DFT results

Calculations on ordered Cd0.25Zn0.75S0.875Se0.125 in Cm with PET-MAD-S 1.6 (machine-learned potential) (remark: without LO-TO splitting) yield a highest optical phonon frequency at Γ of 334 cm⁻¹.
Calculations on HfTaCN in P3m1 (cell parameters taken from HfWCN) with GGA-PBEsol yield an average nearest-neighbor distance ⟨dNN⟩ of 2.222 Å and an average nearest-neighbor distance at the 6-coordinate Ta site of 2.210 Å.
With SevenNet-0+D3(BJ) (machine-learned potential), we obtain for ZrSiO4 in Imm2 a mean atomic volume of 24.1 Å3/atom. In experiments on ZrSiO4 (I41/amd), the volume is 10.90 Å³/atom (diffraction).
Calculations on Li2MgPb in P63/mmc with MACE-MPA-0 (machine-learned potential) yield a second-order elastic constant C44 of 13.26 GPa, a Voigt-Reuss-Hill Poisson ratio ν_VRH of 0.238, a longitudinal wave speed cL in a polycrystal of 3.445 km/s, a transverse wave speed cT in a polycrystalline solid of 2.019 km/s and a Debye temperature from elastic constants of 235.4 K.
Calculations on InNbS4 in R-3m (under 20 GPa pressure) with GGA-PBE (remark: doubtful) yield a mean density of states in a window of roughly ±0.2 eV centred on EF of 0.331 states/eV per atom.
Calculations on ordered LiGa0.5Al0.5Ge in R3m (sheared by +5.4% between the [11-20] and [0001] axes) with GGA-PBE yield a lowest q = 0 optical phonon frequency ν_opt (minus sign if imaginary) of 59.36 cm⁻¹.
With HSE06@PBE, we obtain for CdInAlO4 in Imma ((001) biaxial strain, ε = +2.4%) a calculated VBM–CBM gap of 2.66 eV.
Calculations on VRuO4 in Cmmm ((001) biaxial strain, ε = -1%) with GGA-PBEsol yield a mean atomic volume of 9.8 Å3/atom.